Crystal, Space group, Case, Method, Remark, Result, measured
ZnB12O14(OH)10, P21/c, -, AM05, -, lattice constant a 11.576 Å; lattice constant b 8.633 Å; lattice constant c 8.706 Å; cell angle β 101.67 degrees, -
B33 HfPt, "Cmcm, No. 63", -, "PET-MAD (a learned potential that was trained on r²SCAN), at its own relaxed structure and not DFT's", -, volume 18.6 Å³/atom, HfPt (Pm-3m): volume 16.85 Å³/atom (diffraction)
TlAsSe2, "P2_1/c, No. 14", -, AM05, -, lattice constant a 6.295 Å; lattice constant b 23.885 Å; lattice constant c 12.540 Å; cell angle β 109.83 degrees, -
Cs2TlAgBr6, Fm-3m, -, "HSE06, corrected for spin-orbit coupling", -, formation energy -1.13 eV/atom, -
delafossite LaCuO2, "R-3m, No. 166", -, PBE, -, volume 18.4 Å³/atom, volume 18.10 Å³/atom (diffraction)
rock-salt EuS, "Fm-3m, No. 225", -, vdW-DF3-opt2, -, TO phonon at Γ 216 cm⁻¹, "zone-centre TO phonon 178.4 cm⁻¹ (cubic, IR measurement)"
Pd2ZrGa, Fm-3m, -, RPBE, -, volume 17.2 Å³/atom, -
L12 ScAl3, -, -, "MACE-MPA-0 (a learned potential that was trained on PBE), at its own relaxed structure and not DFT's", -, volume 17.3 Å³/atom, -
bcc Ta, -, -, r2SCAN, -, cohesive energy 7.90 eV per atom, "cohesive energy 186.9 kcal/mol, or 8.105 eV per atom"
Aurivillius-phase SrBi2Nb2O9, "Cmc2_1, No. 36", r2SCAN-optimized structure, an optimally tuned hybrid with spin-orbit coupling, -, calculated band gap 4.05 eV, band gap 3.43 eV (orthorhombic)
K4Nb2S11, "Pca2_1, No. 29", -, revPBE+D3, -, volume 24.9 Å³/atom, "volume 25.87 Å³/atom (293 K, diffraction)"
GdNi, "Cmcm, No. 63", -, optB88-vdW, -, lattice constant a 3.734 Å; lattice constant b 10.291 Å; lattice constant c 4.217 Å, "a = 3.764, b = 10.329, c = 4.242 Å (diffraction, on the paper's own axes)"
BiMn2O5, Pbam, -, r2SCAN, in its own antiferromagnetic order, net magnetic moment 0.00 μB/atom, -
L10 TiRh, -, -, LDA, -, formation energy -0.75 eV/atom, "TiRh (phase not stated): formation enthalpy -0.741 eV/atom (calorimetry at 1400 K, high-temperature mixing calorimetry)"
Fe2BP3O12, "P6_3/m, No. 176", -, vdW-DF2, -, lattice constant a 8.173 Å; lattice constant c 7.597 Å, "a = 8.035, c = 7.416 Å (293 K, diffraction)"
Ag2WO4, Pnn2, on the r2SCAN structure, LAK, -, calculated band gap 2.10 eV, "optical gap 3.22 eV (at an unstated temperature, on a commercial sample)"
ReB4, "P6_3/mmc, No. 194", -, r2SCAN, -, cohesive energy 6.61 eV per atom, -
Sc2Co, "I4/mcm, No. 140", -, AM05, -, spin moment of Sc 0.00 μB; spin moment of Co 0.00 μB, -
rhombohedral perovskite PrAlO3, -, -, r²SCAN+D4, -, bulk modulus 209 GPa, -
RbBiGeS4, "P2_1/c, No. 14", -, r²SCAN0, -, calculated band gap 3.79 eV, RbBiGeS4 (monoclinic): band gap 2.23 eV
Zr2SnC MAX phase, -, -, MS2, -, formation energy -0.87 eV/atom, -
zircon-type YbVO4, -, -, RPBE, -, lattice constant a 7.238 Å; lattice constant c 6.356 Å, "a = 7.034, c = 6.243 Å (tetragonal)"
RbSb, "P2_12_12_1, No. 19", -, "r²SCAN, corrected for spin-orbit coupling", -, formation energy -0.58 eV/atom, "formation enthalpy -100 kJ/mol, or -0.5182 eV/atom (298.15 K, National Bureau of Standards selected value)"
NdGaO3, "Pnma, No. 62", -, optB88-vdW, -, volume 11.9 Å³/atom, volume 11.44 Å³/atom (diffraction)